First-principles data

* (111)-oriented CdAs surface (Pbca, no. 61): r²SCAN E_surf 0.50 J m-2
* Ca2Fe3RuGe4 (P1, no. 1), double counting: fixed, bands: r2scan, kelvin: 600: r²SCAN+DMFT at 600 K with a fixed double counting magnetic-ion character at the poorer band edge in DMFT, set to 0 if gapless or if a wide band determines the gap 0.00 %
* BeGe5Sb2 (P-4m2, no. 115): r²SCAN heat of formation 0.01 eV/atom
* Sn3GeS4 (R3, no. 146): HSE06 calculated smallest valence-to-conduction band separation at the same k-point 2.15 eV [expt.: Ge0.25Sn0.75S (Pnma): smallest direct gap = 1.31 eV (nanostructure, diffuse reflectance)]